First-principles data

formula; symmetry; functional; bulk modulus [GPa]; measured
Co17P8; Fm-3m, no. 225; r2SCAN; 238; -
Sn2As; P-3m1, no. 164; r2SCAN+rVV10; 59; -
TiVMoB6; P6mm, no. 183; r2SCAN; 290; -
YRhTe; F-43m, no. 216; r2SCAN; 106; -
sulvanite Cu3NbTe4; -; r2SCAN; 34; -
Ta7W; Im-3m, no. 229; r2SCAN; 216; -
ZrNbSe2; P-6m2; r2SCAN; 139; -
Fe8NiRh3; P4/mmm, no. 123; r2SCAN; 197; -
CdSnO3; Pnma; r2SCAN; 186; CdSnO3 (phase not stated): bulk modulus 185 GPa
V3Ru5CuGe; R3m, no. 160; r2SCAN; 266; -
TiOSe; P213, no. 198; r2SCAN+U; 140; -
LiGa3SnP4; P3m1, no. 156; r2SCAN+rVV10; 63; -
NaCuO2; Pmmn, no. 59; r2SCAN+U; 73; -
Si7Se12S2; I-4, no. 82; r2SCAN; 6; -
PbZrO3; R3c, no. 161; r2SCAN+rVV10; 106; PbZrO3 (orthorhombic perovskite, Pbam): bulk modulus 154 GPa
In4AsP3; I-42m; r2SCAN+rVV10; 68; -
Li2La2Pr4Ga; I4/mmm, no. 139; PBEsol; 30; -
Li4Ti4Ni5Ge5; I-4, no. 82; r2SCAN; 129; -
K2Ge2S5·H2O; P1; r2SCAN; 9; -
CsSnBi; Cmc21; r2SCAN; 19; -
Ba2Ga2GeP2N8; Pmn21, no. 31; r2SCAN+rVV10; 147; -
HfZr3N4; Pm-3m; r2SCAN; 269; -
YTiO3; P-1; r2SCAN+U; 149; YTiO3 (orthorhombic perovskite (GdFeO3 type), Pnma): bulk modulus 163 GPa (295 K, synchrotron powder XRD in diamond-anvil cell)
Cu3HfTa3O11; Cc, no. 9; r2SCAN+U; 193; -
In16O17; Cm, no. 8; r2SCAN; 90; -
Rb2PtC2; P4122, no. 91; r2SCAN; 43; -
ZnGa5P6; Cm, no. 8; PBEsol; 83; -
RbPrSe4; C2, no. 5; r2SCAN+rVV10; 31; -
HfTiN2; P63/mmc, no. 194; r2SCAN; 269; -
VW6O12; P1, no. 1; r2SCAN; 106; -
Dy6MgSc2HfS14; Pm; r2SCAN+rVV10; 89; -
Lu4B6O15; R3, no. 146; r2SCAN; 78; -